Simulation summary

Task: estimate the LDA result for epsilon-Ti2N(100) surface (9.9 Å thin film).
Answer: theoretical band gap 0.00 eV

Task: estimate the LDA (VWN) result for NbOSe [P63mc].
Answer: theoretical band gap 0.00 eV

Task: estimate the PBE+D3(BJ) result for HfSnS4 [#10].
Answer: theoretical band gap 0.00 eV

Task: estimate the PBE result for the (001) surface of alpha-ZnP2 [P43212] (18.4 Å film).
Answer: theoretical band gap 1.42 eV
In the lab, bulk ZnP2 (P43212) shows a band gap of 2.1 eV (single crystal, indirect gap).

Q: What does PBEsol0 give for GaBP2 [#26]?
A: The theoretical band gap is 1.44 eV.

Q: What does HSE06@PBE give for an ultrathin sheet of AuHO2 [#31] (2 monolayers)?
A: The theoretical band gap is 2.97 eV.

Q: What does PBEsol give for Al8N2As4SbP [#42]?
A: The theoretical band gap is 0.45 eV.

Task: estimate the r²SCAN result for Ba4ZrSnTi2O12 [#25].
Answer: theoretical band gap 3.08 eV

Q: What does r²SCAN give for Nb2AsP [Pc]?
A: The theoretical band gap is 0.00 eV.

Q: What does TPSS give for the (100) surface of TiSiO4 [Cmmm] (12.6 Å film)?
A: The theoretical band gap is 1.42 eV.

Task: estimate the HSEsol result for pyrochlore Bi2Sn2O7 [Fd-3m].
Answer: theoretical band gap 3.72 eV
When Bi2Sn2O7 (phase not stated) is measured, the optical gap is 2.75 eV (Tauc plot, hydrothermal powder, UV-vis diffuse reflectance).

Task: estimate the RPBE result for Pt4InSb [#12].
Answer: theoretical band gap 0.00 eV

Q: What does PBEsol give for W3MoSi8(010) surface [#65] (7.8 Å thin film)?
A: The theoretical band gap is 0.00 eV.

Q: What does rev-vdW-DF2 give for Zn6MoWN8 [Pm]?
A: The theoretical band gap is 2.17 eV.

Task: estimate the LDA (VWN) result for Sc8CuAg3Al4 [#221].
Answer: theoretical band gap 0.00 eV

Q: What does PBE+D3(BJ) give for a sheet of HfZrS4 [C2/m] (1 layer)?
A: The theoretical band gap is 1.10 eV.

Task: estimate the vdW-DF-cx result for an ultrathin sheet of HfSn2S5Se [#8] (2 monolayers).
Answer: theoretical band gap 0.71 eV

Q: What does PBE give for KLaTi2O6(100) surface [#121] (8.3 Å thin film)?
A: The theoretical band gap is 2.24 eV.

Q: What does PBEsol give for zincblende CdO(110) surface (5.4 Å thin film)?
A: The theoretical band gap is 0.76 eV.
As measured, bulk CdO (Fm-3m) has an optical gap of 2.2 eV.

Q: What does HSE06 give for CoSbS(001) surface [#198] (8.8 Å thin film) (remark: doubtful: the step to a band edge, which was taken from another method's bands, may not hold here)?
A: The theoretical band gap is 1.12 eV.
Experimentally, CoSbS (Pbca) has a band gap of 0.69 eV (undoped, from high-temperature resistivity, Arrhenius fit of resistivity).

Task: estimate the PBEsol result for Y3BiO4Se2 [#38].
Answer: theoretical band gap 1.70 eV

Q: What does rev-vdW-DF2 give for the (110) surface of rock-salt ZrN [Fm-3m] (8.1 Å film)?
A: The theoretical band gap is 0.00 eV.
In the lab, bulk ZrN (Fm-3m) shows a band gap of 0 eV (a metal, no gap).

Task: estimate the LDA result for hexagonal MnNiGe(11-20) surface (4.1 Å thin film).
Answer: theoretical band gap 0.00 eV

Q: What does HSE06+D3(BJ) give for K5AuAsP [#186]?
A: The theoretical band gap is 1.16 eV.